Simulation summary

Crystal, Space group, System, Method, Theoretical band gap [eV], experimental value
ordered Si0.5Ge0.5, P-6m2, -1.6% (0001) biaxial strain, GW (G0W0 from PBE), 0.76, "Si0.5Ge0.5 (alloy, amorphous): optical gap 1.43 eV (film, hydrogenated a-Si,Ge:H, about 50 at.% Ge, magnetron sputtered, Tauc plot)"
ScAsSe2Te, R3m, -, B3LYP, 1.00, -
palladium selenite, -, "atomically thin sheet, -1.5% in-plane biaxial strain", DFT (r2SCAN), 1.40, -
ordered Ge0.2Si0.8, R3m, "ε_[11-20] = -2.25%, uniaxial", LAK, 0.79, "Ge0.2Si0.8 (alloy, amorphous): optical gap 1.62 eV (film, hydrogenated (a-Si1-xGex:H), glow discharge)"
VPtTe4, P2/m, -2.4% uniaxial strain along [100], PBE+D3(BJ), 0.00, -
wurtzite zinc oxide, -, cell parameters taken from MgO, DFT-PBEsol, 0.75, unstrained ZnO (P63mc): band gap 3.2 eV (300 K)
ordered Cd0.25Zn0.75O, P3m1, +0.75% (0001) biaxial strain, HSE06@PBE, 1.74, "Cd0.25Zn0.75O (alloy, P63mc): band gap 2.46 eV (film, near-band-edge luminescence)"
zinc-blende CuCl, F-43m, +1.5% biaxial strain in the (110) plane, hybrid DFT (HSE06), 2.30, unstrained CuCl (F-43m): band gap 3.4 eV (0 K)
zirconium ditelluride, P-3m1, +0.75% (0001) biaxial strain, PBE+D3(BJ), 0.00, -
CoMn, P-6m2, -, DFT-PBEsol, 0.00, -
cadmium carbonate, R-3c, cell parameters taken from ZnCO3, HSE06@PBE, 5.54, -
Al2GaAs2P, Cm, -, DFT-PBE, 1.48, -